Simulation summary

Calculations on Ir₃NiMg₂Ge₄ in No. 115 with r2SCAN yield a Vzz(Ni) of 0.16 ×10²¹ V/m². Calculations on PdBiSbO₆ in No. 163 with r2SCAN with spin–orbit coupling (remark: The undoped crystal's own electrons and holes change the coefficient by 10 μV/K or more up to 10¹⁸ per cm³ at 900 K, and the second set's often at heavier doping and lower temperature too. Those values hang on the gap, and on giving electrons and holes the same relaxation time. r2SCAN usually makes a gap too narrow. HSE06 gives these bands a gap of 2.10 eV) yield an undoped electrical conductivity over relaxation time along the a axis at 600 K of 2.3e-05 ×10¹⁸ per Ω m s and an intrinsic c-axis conductivity normalised by the relaxation time τ at 600 K of 4.8e-05 ×10¹⁸ per Ω m s. With G0W0@r2SCAN, plus r2SCAN's shift by spin-orbit coupling, we obtain for ThOTe in No. 129 (r2SCAN-optimized structure) (remark: it relaxed far from the starting structure) a computed minimum direct band gap of 1.49 eV. Measurements on ThOTe (P4/nmm) find an optical gap of 1.45 eV (at an unstated temperature, by optical absorption, on a single crystal). With r2SCAN with HSE06 band edges, we obtain for La on Ba's site in BaHfSi3O9 in P-6c2 (in the growth that favours it most) a formation energy for EF in the middle of the band gap of -0.10 eV. With r2SCAN with spin–orbit coupling, we obtain for LiCmCl₄ in No. 88 a magneto-crystalline anisotropy energy density K_MCA of 0.61 MJ/m³ and a magnetic anisotropy energy (MAE) of 0.54 meV per magnetic atom. Calculations on FeNbTa in No. 46 with r2SCAN yield a ΘCW of 387 K and a minimum magnon velocity v_min of 57 km s⁻¹. With r2SCAN+rVV10 shifted to the HSE06 gap, we obtain for C₂₀H₁₄I₂N₄O₂ in No. 2 a constringence of 9.4. Calculations on W incorporated on the Ta sublattice (W_Ta) in orthorhombic Ta₂Bi₂SrO₉ in No. 36 with r2SCAN with HSE06 band edges (remark: further charges may be stable) yield a charge-state transition level (+1/0) referenced to the VBM of 3.06 eV and a charge-state transition level (+1/0) under the CBM of 0.69 eV. With r2SCAN, we obtain for the 197Au Mössbauer spectrum of Ca2Au6Ga in P-3m1 a nuclear quadrupole splitting of Au of -1.25 mm/s, a Vzz(Au) of -11.4 ×10²¹ V/m² and an EFG asymmetry parameter η at the Au site of 0.44. With HSE06 with spin–orbit coupling, we obtain for holes in W3Te2Se4 in P-6m2 a Seebeck coefficient (1e+18 cm⁻³ doping, 900 K) of 3 uV/K. With r2SCAN, we obtain for the 197Au Mössbauer spectrum of BiAuAg₆ in No. 187 a nuclear quadrupole splitting of Au of -0.55 mm/s, a Vzz(Au) of -5.15 ×10²¹ V/m² and an EFG asymmetry parameter η at the Au site of 0.00. Calculations on SnZnPt₂Ba in No. 119 with r2SCAN yield a Vzz(Pt) of 15.7 ×10²¹ V/m² and an EFG asymmetry parameter η at the Pt site of 0.95. Calculations on Pb incorporated on the Bi sublattice (Pb_Bi) in rhombohedral BiBa₂SbO₆ (under the most favorable growth conditions for the defect) with r2SCAN with HSE06 band edges yield a formation energy for EF in the middle of the band gap of -0.43 eV. Calculations on ordered LaGe₀.₅Si₀.₅ in No. 12 with r2SCAN yield a volume of 26 Å3/atom. Calculations on wurtzite-stannite SnHgAg₂Se₄ with r2SCAN+rVV10 yield a Vzz(Hg) of 7.38 ×10²¹ V/m², an EFG asymmetry parameter η at the Hg site of 0.84, a magnitude of CQ(Hg) of 69.1 MHz and a highest pure quadrupole resonance frequency of mercury of 38.4 MHz. Calculations on RuFeSrGe₂ in No. 119 with r2SCAN with spin–orbit coupling yield a magneto-crystalline anisotropy energy density K_MCA of 0.54 MJ/m³, a magnetic anisotropy energy (MAE) of 0.31 meV per magnetic atom, an anisotropy field of 4.5 T, a magnetic hardness parameter of 2.74 and a theoretical maximum energy product of 18 kJ/m³. With r2SCAN with spin–orbit coupling, we obtain for electrons in Ga₅Ca₃ in No. 63 (remark: The undoped crystal's own electrons and holes change the coefficient by 10 μV/K or more up to 10²¹ per cm³ at 300 K, up to 10²¹ at 600 K and up to 10²¹ at 900 K, and the second set's often at heavier doping and lower temperature too. Those values, of which some even have their sign reversed, hang on the overlap, and on giving electrons and holes the same relaxation time. r2SCAN can close a real gap. HSE06 gives these bands no gap) a Seebeck coefficient (1e+20 cm⁻³ doping, 300 K) of 5 uV/K and a Seebeck coefficient (1e+21 cm⁻³ doping, 300 K) of 8 uV/K. With r2SCAN with HSE06 band edges, we obtain for S incorporated on the O sublattice (S_O) in rutile GeO₂ in No. 136 (under the most favorable growth conditions for the defect) a ΔEf(q = +2) with the Fermi energy at the VBM of 1.42 eV and a ΔEf(q = +1) with the Fermi energy at the VBM of 2.15 eV. With r2SCAN+rVV10, we obtain for rhombohedral SrSn₂As₂(0001) grown on trigonal SiO₂(10-10) a shortest nearest-neighbour distance across the interface of 2.11 Å and a dipole-induced potential shift at the interface of -0.49 eV. With r2SCAN, we obtain for PtSi₃P₂ in No. 1 a root mean square displacement (RMSD) of P along the crystallographic a axis at 298 K of 0.066 Å, a square root of the b-axis mean-square displacement of P at 298 K of 0.063 Å and a u_rms of P along c at 298 K of 0.066 Å. With r2SCAN+rVV10 and r2SCAN, we obtain for Ba2MgHfS5 in Cmc21 a conduction-band polaron mass of 1.0 m_0. With r2SCAN, we obtain for the 189Os Mössbauer spectrum of OsNaRbO₄ in No. 82 an electric quadrupole interaction parameter eQV_zz for osmium of 17.41 mm/s, a Vzz(Os) of 24.4 ×10²¹ V/m² and an EFG asymmetry parameter η at the Os site of 0.00. With r2SCAN, we obtain for Pt₂Pd₅Ti₅ in No. 12 a Vzz(Pt) of 7.33 ×10²¹ V/m² and an EFG asymmetry parameter η at the Pt site of 0.90. Calculations on FeRu₂Si in No. 123 with r2SCAN with spin–orbit coupling yield a m_orb(Fe) for M ∥ a of 0.057 μB. With r2SCAN+rVV10, we obtain for SbP₅ in No. 8 a vibrational Helmholtz energy A_vib at 298 K of 3 meV atom⁻¹. Calculations on R-3m MgCN2(01-12) on I23 Bi12GeO20(100) with r2SCAN+rVV10 yield a work of separation W_sep of 0.54 J m-2 and a dipole-induced potential shift at the interface of 1.20 eV. Calculations on AlPt₂MgSr₂ in No. 72 with r2SCAN yield a lowest volume plasmon energy Ep of 10.67 eV. With r2SCAN with spin–orbit coupling, we obtain for Zn₂Ir₂CoFeNb₂ in No. 115 an orbital magnetic moment of iron with spins along [110] of 0.067 μB, an orbital magnetic moment of cobalt with spins along [110] of 0.039 μB, an iron orbital moment m_orb for S ∥ c of 0.067 μB and a cobalt orbital moment m_orb for S ∥ c of 0.037 μB. Calculations on interstitial Ba (Baᵢ) in ZrBaN₂ in No. 129 with r2SCAN with HSE06 band edges (remark: further charges may be stable) yield a charge-state transition level (+1/0) referenced to the VBM of 2.06 eV. With r2SCAN, we obtain for Cu3(CO3)2(OH)2 in P21/c (at 300 K) a Γ_4ph as a percentage of Γ_total for heat-carrying phonons of 8 and a coherences' conductivity κC as a percentage of total lattice thermal conductivity of 6. Calculations on K2Au2SnS4 in P-1 with r2SCAN with spin–orbit coupling yield a 900 K thermoelectric power (TEP) without doping of -708 uV/K. Calculations on holes in La2ScInO6 in P21/c with r2SCAN with spin–orbit coupling yield a Seebeck coefficient (1e+21 cm⁻³ doping, 300 K) of 96 uV/K.